Simulation summary

With r2SCAN+U, we obtain for SrLaMnO4 (Cmcm) an atomic volume of 13.5 Å^3/atom.
Calculations on SrMg2Ga (Cmcm) with r²SCAN yield an atomic volume of 26.5 Å^3/atom.
With r²SCAN, we obtain for SrPd4Si (Pmma) an atomic volume of 18.0 Å^3/atom.
Calculations on Sr2GaSi2 (C2/m) with r²SCAN yield an atomic volume of 25.6 Å^3/atom.
With r2SCAN+U, we obtain for CaCuGe2O6 (C2/c) an atomic volume of 13.2 Å^3/atom. In experiments on CaCuGe2O6 (P21/c), the volume is 11.74 Å³/atom (250 K, diffraction).
With r2SCAN+rVV10, we obtain for C36H34CoN2O6 (P-1) an atomic volume of 9.4 Å^3/atom.
Calculations on Pt12Al3Sb (P4/mmm) with r²SCAN yield an atomic volume of 15.2 Å^3/atom.
With r²SCAN, we obtain for Ag5Au6Ge (Immm) an atomic volume of 17.4 Å^3/atom.
With r²SCAN, we obtain for La2Co15Cu2 (R-3m) an atomic volume of 13.4 Å^3/atom.
Calculations on Zr2NiRuSb2 (I-42d) with r²SCAN yield an atomic volume of 20.0 Å^3/atom.
Calculations on C16H12N6Pd (P2_1/c) with r2SCAN+rVV10 yield an atomic volume of 9.9 Å^3/atom.
Calculations on Fr2P2S6 (Immm) with r2SCAN+rVV10 yield an atomic volume of 31.0 Å^3/atom.
Calculations on AgCd2TeO6 (P1) with r²SCAN yield an atomic volume of 13.1 Å^3/atom.
With r²SCAN, we obtain for Y2Mg3Ni2 (C2/m) an atomic volume of 20.9 Å^3/atom.
With r²SCAN, we obtain for Ti2Ni3Pd3 (Pmmm) an atomic volume of 13.1 Å^3/atom.
Calculations on ordered Hf0.5Zr0.5As (P6_3mc) with r²SCAN yield an atomic volume of 20.1 Å^3/atom.